Simulation summary

DFT-PBEsol run on Cu4AgDy [F-43m], +2% biaxial strain in (111), no Poisson relaxation finished: mean nearest-neighbour distance = 2.631 angstrom, shortest Ag–X distance (X in the first shell) = 2.910 angstrom, largest Ag–ligand distance in the first coordination shell = 3.095 angstrom
SevenNet-l3i5+D3(BJ) (machine-learned potential) run on nevskite (BiSe) [P-3m1], +0.75% uniaxial strain along [1-100] finished: strain energy Es = 0.160 meV/atom, σ (uniaxial, tension positive) = 0.235 GPa
rVV10 run on C12H12S4 [P2_1/c] finished: volume per atom = 10.1 Å^3/atom; vs measured: volume = 10.66 Å³/atom (296 K, diffraction)
optB88-vdW run on C4H10Te [P1] finished: theoretical direct band gap = 2.630 eV
rMS-RPBEl run on Al2TeS4 [C2/m], [010]–[100] shear strain: +1.5% finished: theoretical electronic band gap = 1.91 eV
r2SCAN+rVV10 run on Pt3S2Se2Te2 [P3m1], +3% [11-20] uniaxial strain finished: volume per atom = 21.4 Å^3/atom
DFT-PBEsol run on CoNiInSb [Pmma], +1.5% biaxial strain in the (100) plane finished: largest Ni–ligand distance in the first coordination shell = 2.633 angstrom, ε⊥ (normal to the (100) plane) = -1.433 %
DFT-PBEsol run on VSn2Ga3Ca3O14 [P321] (remark: doubtful) finished: harmonic mean of the directional hole effective masses = 1.420 mₑ
DFT (LDA) run on Ni7Co [Fm-3m], under biaxial strain of -1% in the (001) plane finished: density of states within about 0.2 eV of the Fermi energy = 1.517 states/eV per atom, spin polarization ratio near the Fermi energy = -79.42 %, maximum spin magnetic moment on a single atom = 1.595 Bohr magnetons, strain energy Es = 2.138 meV/atom, avg. in-plane stress (+ = tension) = -3.538 GPa
PBEsol+DMFT run on Ru4Cr [I4/m] finished: largest persistent d-electron local moment in the paramagnet = 0.643 Bohr magnetons, highest instantaneous on-site magnetic moment of the d electrons = 2.192 Bohr magnetons, effective mass enhancement = 1.344
PET-OMat-S (machine-learned potential) run on HgCu2Sc3 [P4/mmm] finished: heat of formation = -0.32 eV atom⁻¹
HLE17 run on Cu4TaHf3 [P4/mmm] finished: density of states within about 0.2 eV of the Fermi energy = 0.948 states/eV per atom
DFT (r2SCAN) run on SnPt2Y [P6_3/mmc], +3% [1-100] uniaxial strain finished: lattice parameter a = 4.616 angstrom, unit-cell parameter c = 9.038 angstrom, density = 12.17 g/cm3, mean nearest-neighbour distance = 2.801 angstrom, shortest Y–X distance (X in the first shell) = 2.992 angstrom, largest Y–ligand distance in the first coordination shell = 3.062 angstrom
hybrid DFT (HSE06) run on ReNb8 [I4/mmm], at p = 4 GPa finished: density of states within about 0.2 eV of the Fermi energy = 0.920 states/eV per atom
DFT (r2SCAN) run on Sn3Mg4 [Immm], at p = 0.5 GPa finished: volume per atom = 23.1 Å^3/atom
DFT-PBEsol run on MnPtCo2 [Pmmm] finished: magnetic moment per atom = 0.00 μB/atom
hybrid DFT (HSE06) run on SnCr2Ag2S6 [C2/m], ordered, space group C2/m, 67% unlike pairs finished: maximum spin magnetic moment on a single atom = 3.033 Bohr magnetons
optB88-vdW run on MnTiTe4 [C2/m], at p = 8 GPa finished: magnetic moment per atom = 0.49 μB/atom
DFT (r2SCAN) run on GaInZn3Se6 [R3] finished: volume per atom = 24.8 Å^3/atom
DFT-PBEsol run on Bi2LaLi2Na [P-3m1] finished: volume per atom = 25.2 Å^3/atom
DFT (r2SCAN) run on Ag3Ni2Y3 [P-62m], under biaxial strain of -2% in the (0001) plane finished: strain energy Es = 6.270 meV/atom, avg. in-plane stress (+ = tension) = -2.416 GPa
DFT-PBEsol run on CrC [I4_1/amd] (remark: doubtful: the cell's symmetry or starting geometry may have kept it from a lower structure) finished: magnetic moment per atom = 0.27 μB/atom
hybrid DFT (HSE06) run on NbTlO4 [P2/c] finished: theoretical electronic band gap = 3.63 eV
DFT-PBEsol run on ZrRuMnAl [F-43m], +0.8% uniaxial strain along [001] finished: density of states within about 0.2 eV of the Fermi energy = 1.099 states/eV per atom, Fermi-surface average of vF = 1.667 10⁵ m/s, spin polarization ratio near the Fermi energy = -90.56 %, maximum spin magnetic moment on a single atom = 1.967 Bohr magnetons, E_MCA (positive: easy axis, negative: easy plane) = 0.019 meV/atom, MAE per unit volume (positive for easy-axis anisotropy) = 0.208 MJ/m³